Simulation summary

Task: estimate the PBEsol result for a neutral Ca vacancy defect in cesium calcium selenide Cs2CaSe2 in C2/c (30-atom simulation cell) (remark: doubtful: the moment doesn't fit the electron count, so bands are partly filled on this k-mesh).
Answer: computed width of the largest electronic gap close to E_F 2.373 eV and computed HOMO-LUMO energy gap ΔE_HL 0.000 eV

Q: What does MS1 give for Pd on the Cr site in cubic CrN (1 in every 16 substituted) (remark: not the ground state)?
A: The electronic density of states near the Fermi level (within about 0.4 eV) is 0.456 states/eV per atom, the spin polarisation of the electronic states near the Fermi level is 59.90 % and the largest atomic spin magnetic moment is 2.748 Bohr magnetons.

Task: estimate the r2SCAN+rVV10 result for the manganese cobalt aluminum germanide Mn6Co2Al7Ge in I4mm (intermediate defect pair) (remark: doubtful: it includes the strain energy of another functional's geometry).
Answer: pairwise interaction energy ΔE_int (positive = repulsive) 0.090 eV

Q: What does PET-OMat-S (machine-learned potential) give for Gd on the Y site in yttrium platinum nickel germanide Y2Pt3NiGe4 in C222 (1 in every 6 substituted)?
A: The ΔE_sub is 0.00 eV.

Q: What does r2SCAN give for a neutral Hf vacancy defect (site 2 of 2) in ordered Hf0.6Zr0.4C in I4/mmm (50-atom simulation cell)?
A: The electronic density of states near the Fermi level (within about 0.4 eV) is 0.220 states/eV per atom.

Task: estimate the PET-OMat-S+D3(BJ) (machine-learned potential) result for the indium sulfide In2S3 in Cc.
Answer: cell volume per atom 25.2 Å3/atom
Experiment gives In2S3 (R-3c) a volume of 21.83 Å³/atom (diffraction).

Task: estimate the r2SCAN+D3(BJ) result for intermetallic Ag2CuSn in Pm (remark: doubtful).
Answer: electronic density of states near the Fermi level (within about 0.4 eV) 0.242 states/eV per atom

Task: estimate the r2SCAN result for Pb on the Sn site in intermetallic HfCuSn in I4/mmm (1 in every 10 substituted).
Answer: electronic density of states near the Fermi level (within about 0.4 eV) 0.349 states/eV per atom

Task: estimate the PBEsol result for the (001) surface plane of intermetallic Ti2Pd5 in C2/c (film 7.1 angstroms in thickness).
Answer: computed band gap 0.00 eV

Task: estimate the LDA (VWN) result for a two-dimensional crystal of AcFBrI in R3m (1L).
Answer: hole effective mass (harmonic mean over directions) 0.666 mₑ

Q: What does HISS give for intermetallic TiNiAl5 in R3m?
A: The electronic density of states near the Fermi level (within about 0.4 eV) is 0.357 states/eV per atom.

Q: What does r2SCAN give for the (11-20) surface plane of V3PO7 in R3m (film 12.0 angstroms in thickness)?
A: The conduction band minimum below the vacuum level is 4.04 eV.